Simulation summary

Q: What does PBEsol give for Hf substituting for Zr (site 3 of 3) in ScZr5N6 [C2/m] (1 in 15) (remark: doubtful: two programs disagree under PBEsol)?
A: The ΔE_sub is 0.04 eV.

Task: estimate the DD-RSH-CAM+SOC result for tetragonal AgCd₂GaS₄ [I4̄2m, tetragonal].
Answer: computed largest energy gap near the Fermi level 2.605 eV and computed energy gap between occupied and unoccupied states 2.605 eV
In experiments on AgCd2GaS4 (Pmn21), the band gap is 2.15 eV (300 K).

Task: estimate the PBEsol result for Fe substituting for Co (10-fold site) in Co2Ni2GeSi3 [Pm] (1 in 8).
Answer: DOS near EF (about ±0.4 eV) 0.381 states/eV per atom, degree of spin polarisation around EF -4.07 %, total spin moment ms of the cell 0.751 Bohr magnetons and maximum spin magnetic moment on a single atom 0.540 Bohr magnetons

Task: estimate the HSE06 result for P substituting for Te in Mg2CdHgTe4 [I-4] (1 in 16) (remark: doubtful: it includes the strain energy of another functional's geometry).
Answer: ΔE_sub 2.24 eV

Task: estimate the rVV10 result for orthorhombic titanium digermanide (TiGe₂) [Pnma, orthorhombic].
Answer: DOS near EF (about ±0.4 eV) 0.372 states/eV per atom

Task: estimate the PET-OMat-S (machine-learned potential) result for monoclinic Au₈Ba₆Pd₈PtRu [P2, monoclinic].
Answer: bulk modulus B 80 GPa

Task: estimate the HSE06 result for orthorhombic GeLaPdSi [Amm2, orthorhombic].
Answer: computed VBM–CBM gap 0.00 eV

Q: What does HSE06 give for the (001) surface of Fe2Pd8Sb [C2/m] (11.8 Å film)?
A: The computed VBM–CBM gap is 0.00 eV.

Q: What does r2SCAN+rVV10 give for a two-dimensional (2D) nanosheet of hexagonal molybdenum ditelluride (MoTe₂) [P6₃mc, hexagonal] (2-layer slab)?
A: The mean NN distance is 2.720 Å, the distance between the outermost atomic planes is 10.86 Å and the mean interlayer d-spacing is 7.269 Å.

Q: What does PBEsol give for a (101̄0) slab of trigonal Ga₂MgNi₂Y [P3̄m1, trigonal] (thickness t = 14.4 Å)?
A: The vacuum work function is 4.44 eV.

Task: estimate the WC result for a (1 1 0) slab of tetragonal CrN₂Nb₂Ru [P4mm, tetragonal] (thickness t = 8.5 Å).
Answer: vacuum work function 3.65 eV

Q: What does r2SCAN give for the (10-10) surface of Mg2Ag3In [P-3m1] (16.2 Å film)?
A: The vacuum work function is 3.70 eV.

Q: What does PBEsol give for trigonal Cd₄MgTe₆Zn [P3m1, trigonal]?
A: The bulk modulus B is 41 GPa.

Task: estimate the r2SCAN result for substitutional Si on the Sb site (SiSb) (site 4 of 4) in rhombohedral Al₅As₄Ga₃Sb₄ [R3m, rhombohedral] (substitution level 1/12).
Answer: lattice parameter along the a axis 4.163 Å, cell length c 82.23 Å, mean dopant-site bond length (CN = 4) 2.438 Å and volumetric strain based on volume per atom -1.149 %

Task: estimate the MS1 result for the (100) surface of BaLaAu4 [I-4m2] (8.4 Å film).
Answer: vacuum work function 3.00 eV

Task: estimate the r2SCAN result for orthorhombic NiPd₅Si₃ [Amm2, orthorhombic].
Answer: V/N 13.7 Å^3/atom

Task: estimate the LDA result for a neutral Sn vacancy (site 3 of 5) in Ca3LaSn12 [P4/mmm] (32-atom cell) (remark: doubtful).
Answer: DOS near EF (about ±0.4 eV) 0.481 states/eV per atom

Task: estimate the HSE06 result for tetragonal MoPt₂W [P4/mmm, tetragonal].
Answer: DOS near EF (about ±0.4 eV) 0.541 states/eV per atom

Task: estimate the HSE06 result for the (100) surface of CsCdAs [P4/nmm] (13.8 Å film).
Answer: computed minimum direct band gap 0.905 eV

Q: What does r2SCAN give for a neutral V vacancy (8-fold site) in V5P3 [P63/mcm] (32-atom cell)?
A: The largest displacement of a host atom is 0.114 Å.

Q: What does rVV10 give for substitutional Te on the I site (TeI) (next to 2 Cd) in tetragonal CdI₄Zn [P4̄m2, tetragonal] (substitution level 1/16)?
A: The computed largest energy gap near the Fermi level is 1.176 eV and the computed energy gap between occupied and unoccupied states is 0.000 eV.

Q: What does PET-OMat-S (machine-learned potential) give for a neutral S vacancy (site 3 of 3) in NbWS3Te [Pm] (36-atom cell, from the pure elements) (remark: doubtful: it includes the strain energy of another functional's geometry)?
A: The formation energy is 3.12 eV.

Task: estimate the r2SCAN result for the (11-20) surface of Mg4IrPtAl2 [P-6m2] (10.8 Å film).
Answer: mean NN distance 2.623 Å, film thickness measured between the outermost atomic centers 8.902 Å and minimum interatomic distance 2.370 Å

Task: estimate the r2SCAN result for Fe substituting for Ni (next to 12 Ni) in Ni7Zn [Fm-3m] (1 in 28).
Answer: lattice parameter along the a axis 7.015 Å, mean dopant-site bond length (CN = 12) 2.487 Å and volumetric strain based on volume per atom 0.435 %

Q: What does HSE06 give for the (11-20) surface of HgAlSCl [P3m1] (3.6 Å film)?
A: The ionization energy is 5.83 eV.

Task: estimate the AFQMC result for KBr [R3m].
Answer: cohesive energy per atom 3.081 eV per atom
When KBr (Fm-3m) is measured, the cohesive energy is 3.05 eV per atom.

Task: estimate the PET-OMat-S (machine-learned potential) result for CeNiSi4 [Cmcm].
Answer: bulk modulus B 107 GPa

Task: estimate the r2SCAN+D3(BJ)-ATM result for a neutral Al vacancy (site 5 of 5) in Al5As2Sb3 [R3m] (40-atom cell).
Answer: maximum spin magnetic moment on a single atom 0.370 Bohr magnetons

Q: What does BEEF-vdW give for a neutral Ca antisite on the As site (CaAs) (9-fold site) in hexagonal As₄CaMn₆ [P6̄m2, hexagonal] (33-atom supercell, elemental reference states) (remark: not the ground state; doubtful: it includes the strain energy of another functional's geometry)?
A: The formation energy is 4.09 eV.

Task: estimate the PBEsol result for tetragonal Fe₂Mn₂Ni₃Pd [P4/mmm, tetragonal].
Answer: lowest ω_opt(Γ) (< 0 if imaginary) 81.37 cm⁻¹

Q: What does HSE06 give for neutral interstitial La (Laᵢ) in trigonal Ag₂Ge₂LaSr [P3̄m1, trigonal] (24-atom host supercell)?
A: The DOS near EF (about ±0.4 eV) is 0.160 states/eV per atom.

Q: What does HSE06 give for orthorhombic B₄Co₅La₂ [Fmmm, orthorhombic]?
A: The DOS near EF (about ±0.4 eV) is 0.257 states/eV per atom.